{"compound": "TiGe2O6", "space_group": "C2", "method": "DFT-PBEsol", "remark": "doubtful: the cell and its end members may not have kept one structure", "mixing energy relative to TiO₂ and GeO₂ in the P3221 structure [meV/atom]": -1.556}
{"compound": "hafnium zirconium nitride HfZrN₂", "space_group": "P4/mmm, tetragonal", "method": "DFT-PBEsol", "θD^el [K]": 576.0}
{"compound": "Al₂SeS", "space_group": "P3m1, trigonal", "system": "two-dimensional crystal, 1 layer", "method": "PBEsol+D3(BJ)", "conduction band minimum below the vacuum level [eV]": 4.05}
{"compound": "Ti₂Co₃Al₃ intermetallic", "space_group": "R3m, rhombohedral", "method": "EAM (force field)", "elastic tensor component C44 [GPa]": 32.16, "Poisson's ratio from the Hill-averaged bulk and shear moduli": 0.317, "longitudinal wave velocity of the polycrystalline aggregate [km/s]": 5.277, "S-wave velocity of the polycrystalline material [km/s]": 2.732, "θD^el [K]": 369.9}
{"compound": "strontium bismuth oxide SrBi₂O₆", "space_group": "P3̄1m, trigonal", "system": "(112̄0) facet, 8.4 Å film", "method": "DFT-PBEsol", "surface energy γ [J/m^2]": 1.02}
{"compound": "CrGeTe2", "space_group": "Pnnm", "method": "PET-OMat-S (machine-learned potential)", "compression modulus [GPa]": 47}
{"compound": "NbAs", "space_group": "I41md", "system": "(100) surface, 5.2 Å film", "method": "DFT-PBEsol", "mean nearest-neighbour distance [Å]": 2.551, "vertical distance between the film's topmost and bottommost nuclei [Å]": 3.650, "shortest interatomic contact [Å]": 2.447}
{"compound": "Ge₃Si₃N₈", "space_group": "Imm2, orthorhombic", "system": "neutral N vacancy (site 3 of 4), 28-atom cell, from the pure elements", "method": "SevenNet-0+D3(BJ) (machine-learned potential)", "formation energy [eV]": 3.47}
{"compound": "Ag₂Cu₃Cl₄Br (112̄0)", "space_group": "R3m, rhombohedral", "system": "7.9 Å film", "method": "DFT (LDA)", "ionization energy [eV]": 5.73}
{"compound": "BiSbSeTe2", "space_group": "R3m", "method": "PBE+D3(BJ)", "calculated electronic band gap [eV]": 0.21}
{"compound": "In₂AlPSb₂", "space_group": "Imm2, orthorhombic", "method": "MACE-MPA-0 (machine-learned potential)", "volume [Å³/atom]": 30.1}
{"compound": "Ta₂Nb₂Se₃STe₄", "system": "two-dimensional crystal", "method": "DFT-PBE", "mean nearest-neighbour distance [Å]": 2.615, "geometric thickness (center to center of the outermost atoms) [Å]": 3.961, "cell length a [Å]": 7.042, "b-axis lattice constant [Å]": 12.32, "avg. distance from Se to its 3 NNs [Å]": 2.602, "avg. distance from S to its 3 NNs [Å]": 2.450}
{"compound": "B1 InN", "system": "neutral B at an interstitial site, 32-atom cell", "method": "PBE+D3(BJ)", "remark": "doubtful", "density of states within about 0.4 eV of the Fermi energy [states/eV per atom]": 0.075}
{"compound": "hafnium zirconium tin nitride Hf₂ZrSn₃N₈", "space_group": "C2/m, monoclinic", "method": "DFT-PBEsol", "avg. distance from Hf to its 6 NNs [Å]": 2.176, "avg. distance from Zr to its 6 NNs [Å]": 2.194}
{"compound": "RbGeCl3", "space_group": "P21/m", "system": "(100) surface, 21.9 Å film", "method": "DFT-PBE", "conduction band minimum below the vacuum level [eV]": 2.05}
{"compound": "HfTiGe₂O₈", "space_group": "P1̄, triclinic", "method": "DFT (LDA)", "remark": "doubtful: it includes the strain energy of another functional's geometry", "mixing energy relative to TiGeO₄ and HfGeO₄ in the P21/c structure [meV/atom]": 7.305}
{"compound": "FeCo₃ intermetallic", "space_group": "Pmmm, orthorhombic", "system": "(110) facet, 6.0 Å film", "method": "EAM (force field)", "surface energy γ [J/m^2]": 1.82}
{"compound": "TiOCl", "space_group": "Pmmn, orthorhombic", "system": "two-dimensional crystal, 2 layers", "method": "DFT (LDA)", "electron work function [eV]": 5.47}
{"compound": "HfZrC2", "space_group": "Pmmn", "system": "neutral Hf vacancy, 32-atom cell", "method": "LAK", "density of states within about 0.4 eV of the Fermi energy [states/eV per atom]": 0.229}
{"compound": "MgZnGe4O10", "space_group": "Amm2", "method": "DFT-r2SCAN", "E_f [eV atom⁻¹]": -1.87}
{"compound": "NiCu intermetallic", "space_group": "C2/m, monoclinic", "system": "(110) facet, 4.7 Å film", "method": "DFT-PBEsol", "density of states within about 0.2 eV of the Fermi energy [states/eV per atom]": 1.388, "highest spin magnetic moment among all atomic sites [μB]": 0.521}
{"compound": "AlBN₂ (112̄0)", "space_group": "P3m1, trigonal", "system": "8.6 Å film", "method": "DFT-r2SCAN", "ionization energy [eV]": 5.31}
{"compound": "hafnium zirconium selenide Hf₃Zr₂Se₁₀", "space_group": "P3̄m1, trigonal", "system": "P atom occupying a Se lattice site (site 1 of 5), 1 in 30", "method": "PBE+D3(BJ)", "substitution energy [eV]": 1.80}
{"compound": "YSi2", "space_group": "P6/mmm", "method": "DFT-PBEsol", "volume [Å³/atom]": 18.6, "lab value": "volume 17.71 Å³/atom (diffraction)"}